HSE06 gives a (100)-oriented surface of TiSiO<sub>4</sub> (space group Cmmm, No. 65) (12.5 Å thick film) a calculated minimum direct band gap of 2.774 eV.
PBE+D3(BJ) predicts that a sheet of CuInP<sub>2</sub>Se<sub>6</sub> (space group P-31c, No. 163) (number of layers: 1) has an ionization energy of 5.0 eV.
r2SCAN predicts that a (100)-oriented surface of RuNiSi<sub>2</sub> (space group Pmn2<sub>1</sub>, No. 31) (4.5 Å thick film) has a mean distance to the closest neighbouring atom of 2.296 Å, a film thickness t from the outermost nuclear positions of 2.885 Å and a shortest interatomic contact of 2.251 Å.
PW91 gives a (010)-oriented surface of ZrWSi (space group Ima2, No. 46) (9.4 Å thick film) a vacuum work function of 3.1 eV.
r2SCAN predicts that Ba2SrHfTi2O9 (space group Cmmm) has a formation enthalpy of -3.5 eV per atom.
MACE-MPA-0 (machine-learned potential) gives a (110)-oriented surface of half-Heusler ZrCoSb (6.5 Å thick film) a surface energy σ of 1.5 J/m2.
PBE+D3(BJ) predicts that a sheet of PtSTe (space group P3m1) (1 layer) has a cleavage energy of 0.9 J/m2.
PBE+D3(BJ)+SOC gives the (100) surface of LiAuO (space group I4/mmm) (4.6 Å film) (remark: doubtful: it includes the strain energy of another functional's geometry) a surface energy σ of 1.8 J/m2.
PBEsol predicts that a sheet of SnSe2 has an ionization energy of 6.1 eV.
r2SCAN gives a (11-20)-oriented surface of TaMoC<sub>2</sub> (space group P-6m2, No. 187) (5.9 Å thick film) a mean distance to the closest neighbouring atom of 2.081 Å, a film thickness t from the outermost nuclear positions of 4.342 Å and a shortest interatomic contact of 1.994 Å.
WC gives a (11-20)-oriented surface of ordered Sc<sub>0.5</sub>Al<sub>0.5</sub>N (space group R-3m, No. 166) (6.1 Å thick film) an electron affinity χ of 2.5 eV.
HSE06 gives a sheet of CrPt<sub>3</sub>Se<sub>8</sub> (space group P2/m, No. 10) (number of layers: 1) a calculated bandgap of 0.0 eV.
PBE predicts that CdZn4S4Se (space group R3m) has a lattice constant a of 3.936 Å, a unit-cell edge length c of 49.01 Å, a theoretical density of 4.404 g cm⁻³, a mean distance to the closest neighbouring atom of 2.395 Å and a shortest interatomic contact of 2.357 Å.
r2SCAN+rVV10 gives the (110) surface of YScN2 (space group P4/mmm) (11.8 Å film) (remark: doubtful: it includes the strain energy of another functional's geometry) a surface energy σ of 1.3 J/m2.
r2SCAN predicts that Mo<sub>2</sub>WAl (space group Imm2, No. 44) has a theoretical density of 10.81 g cm⁻³, a mean distance to the closest neighbouring atom of 2.663 Å, a lattice constant a of 3.180 Å, a unit cell dimension b of 4.414 Å, a unit-cell edge length c of 8.812 Å and an average nearest-neighbor distance around Mo (CN = 8) of 2.701 Å.
PBE gives a neutral vacancy on the B sublattice in zircon-type BNbO<sub>4</sub> (supercell size: 36 atoms) (remark: doubtful: the moment doesn't fit the electron count, so bands are partly filled on this k-mesh) a total magnetic moment per cell of 2.777 μB and a largest local magnetic moment (spin contribution) of 0.427 μB.
PBE gives a (110)-oriented surface of chalcopyrite CuInSe<sub>2</sub> (space group I-42d, No. 122) (6.1 Å thick film) an ionization energy of 4.9 eV. In the lab, CuInSe2 (I-42d) shows an ionisation energy of 5.65 eV (single crystal, (011) face, photoelectron spectroscopy).
PBE predicts that N incorporated on the O sublattice in zircon-type HfSiO<sub>4</sub> (site fraction 1/24) has a lattice constant a of 6.659 Å, a unit-cell edge length c of 6.028 Å, an average distance from the dopant site to its nearest neighbor of 1.718 Å and a lattice volume change on a per-atom basis of 0.635 %.
optB88-vdW gives the (11-20) surface of ZrSiC2 (space group P63mc) (8.3 Å film) an electron affinity χ of 2.7 eV.
PBEsol+D3(BJ) gives a (11-20)-oriented surface of LiNbO3-type MgSiO<sub>3</sub> (7.3 Å thick film) a calculated minimum direct band gap of 3.589 eV. In experiments on bulk MgSiO3 (enstatite, Pbca), the band gap is 8.8 eV (300 K, normal-incidence specular reflectance).
rSCAN gives a (11-20)-oriented surface of BiSb (space group R3m, No. 160) (11.2 Å thick film) an electron affinity χ of 4.4 eV.
PBEsol gives a (001)-oriented surface of orthorhombic MoGe<sub>2</sub> (12.8 Å thick film) a mean distance to the closest neighbouring atom of 2.572 Å, a film thickness t from the outermost nuclear positions of 11.21 Å and a shortest interatomic contact of 2.518 Å.
PBEsol gives In incorporated on the Sn sublattice in a sheet of SnTiSe<sub>4</sub> (In doping level: 16.7%) a vacuum work function of 5.8 eV.
LDA predicts that BiRuO<sub>3</sub> (space group R3c, No. 161) has a density of states N(E) averaged over approximately E<sub>F</sub> ± 0.4 eV of 0.612 states/eV per atom.
MEAM (force field) predicts that a (100)-oriented surface of CoCu<sub>2</sub> (space group C2/m, No. 12) (6.1 Å thick film) has a surface energy σ of 1.5 J/m2.
PET-OMAD-S (machine-learned potential) predicts that Hg4ZnCdTe6 (space group C2) has a bulk elastic modulus of 33 GPa.
PET-OMat-S (machine-learned potential) predicts that CuAl<sub>3</sub> (space group R-3m, No. 166) has a cell volume per atom of 15 Å3/atom.
r2SCAN gives Hf incorporated on the Y sublattice in AuCu3-type YSn<sub>3</sub> (Hf doping level: 25%) (remark: doubtful) a density of states N(E) averaged over approximately E<sub>F</sub> ± 0.4 eV of 0.499 states/eV per atom.
r2SCAN predicts that the (100) surface of NbMo (space group P2/m) (6.5 Å film) has a density of states N(E) averaged over approximately E<sub>F</sub> ± 0.2 eV of 1.066 states/eV per atom.
SevenNet-0 (machine-learned potential) predicts that a neutral vacancy on the Se sublattice (next to 3 Sb) in a sheet of InSbSe<sub>3</sub> (pure-element reservoirs, 35-atom supercell) has an E<sub>form</sub> of 0.4 eV.
PBE predicts that F incorporated on the O sublattice (site 2 of 2) in KIr<sub>4</sub>O<sub>8</sub> (space group I4/m, No. 87) (F doping level: 6.25%) has a lattice constant a of 10.09 Å, a unit-cell edge length c of 3.210 Å, an average distance from the dopant site to its 3 nearest neighbors of 2.280 Å and a lattice volume change on a per-atom basis of 0.143 %.
PET-MAD-S 1.6 (machine-learned potential) predicts that ordered ZnSn<sub>0.5</sub>Si<sub>0.25</sub>Ge<sub>0.25</sub>N<sub>2</sub> (space group P1, No. 1) has a G<sub>H</sub> of 87.40 GPa, a Young's modulus (Voigt–Reuss–Hill average) of 223.0 GPa, a max. Γ phonon freq. (computed cell) of 802.0 1/cm, an alloy formation enthalpy from the Pc parent compounds Zn<sub>2</sub>SnSiN<sub>4</sub> and Zn<sub>2</sub>SnGeN<sub>4</sub> of 2.181 meV/atom, a Poisson's ratio ν<sub>H</sub> in the Hill approximation of 0.276 and a longitudinal sound speed in the polycrystalline material of 6.797 km s⁻¹.